Simulation summary

- CdHgZnTe3, (010) slab, thickness ≈ 9 Å, indexed as {100} in the underlying tetragonal cell, S substituted for the outermost Te: PBEsol electron affinity 4.9 eV
- (11-20)-oriented hexagonal HfSiC2 surface (space group P6_3mc), 6.6 Å thick: LDA ionization energy 3.8 eV
- monoclinic HfSSe (space group C2/m): rev-vdW-DF2 (remark: doubtful) electron effective mass 0.47 electron masses
- rhombohedral MgSc (space group R-3m), neutral magnesium self-interstitial, 32-atom supercell: LDA density of states within about 0.4 eV of the Fermi level 1.050 states/eV per atom
- hexagonal KSn2AsBr2 (space group P-6m2): PBE computed gap between filled and empty levels 0.000 eV
- WMoGeSi3 (space group P4mm), under +2% of biaxial strain in the (001) plane: r2SCAN density of states within about 0.4 eV of the Fermi level 0.122 states/eV per atom
- 3C-SiC (space group F-43m), (110) surface, 14.0 Å film, hydrogen-capped: RPBE+D3 electron affinity 3.3 eV
- (100)-oriented tetragonal Sr2TiSnO6 surface (space group I4/m), 11.3 Å thick: r2SCAN surface energy 1.3 J/m²
- (001)-oriented monoclinic ordered Ge0.4Si0.6 surface (space group C2/m), 10.6 Å slab, dangling bonds saturated with H: PBE computed band gap 1.1 eV
- monoclinic Ag5PS4ICl (space group Pm): r2SCAN volume 23 Å³ per atom
- Hf2Zr2S4Te3Se, sheet: PBEsol (remark: doubtful: it includes the strain energy of another functional's geometry) formation energy -1.2 eV per atom
- cubic Ba2SnPbO6 (space group Fm-3m): PBE (remark: doubtful: it includes the strain energy of another functional's geometry) energy of mixing from BaSnO3 and BaPbO3 in the Pm-3m structure 2.866 meV/atom
- cubic ordered Al0.25In0.75N (space group P-43m): r2SCAN+D4 computed band gap 0.9 eV
- trigonal In2GaSeS3 (space group P3m1): r2SCAN+rVV10 density of states within about 0.2 eV of the Fermi level 0.424 states/eV per atom
- (11-20)-oriented WC-type TaN surface, 4.4 Å thick: PBEsol surface energy 3.5 J/m²
- monoclinic Hf2TiSnS8 (space group Cm), atomically thin sheet, 1-layer slab: LDA hole mass (harmonic mean over directions) 0.323 m_e
- awaruite (Ni3Fe), (111)-oriented surface, 6.0 Å thick: CHGNet 0.3.0 (machine-learned potential) surface energy 1.4 J/m²
- (100)-oriented monoclinic B3Al2As5 surface (space group C2), 8.2 Å thick: r2SCAN mean distance to the nearest neighbour 2.178 Å, distance between the film's outermost nuclei 7.719 Å, shortest distance between two atoms 2.018 Å
- (110)-oriented zinc-blende AlAs surface, 6.1 Å thick: PBE surface energy 0.8 J/m²
- monoclinic AuCu2AsSeS3 (space group Cm): PBE+D4 volume 20 Å³ per atom
- BiSb3S6, atomically thin sheet: PBE (remark: doubtful) ionization energy 5.7 eV
- NbAl3, (100) slab, ≈8 Å thick, Al → Ni substitution at the outermost Al sites: PBE work function 3.9 eV
- zinc-blende ZnS (space group F-43m): rSCAN volume 20 Å³ per atom; vs expt.: volume = 19.09 Å³/atom (diffraction)
- triclinic ordered Sb2Se1.5Te1.5 (space group P-1), chlorine atom occupying a selenium lattice site (6-fold site), sublattice concentration 1/9: PBE+D3(BJ) substitution energy -0.3 eV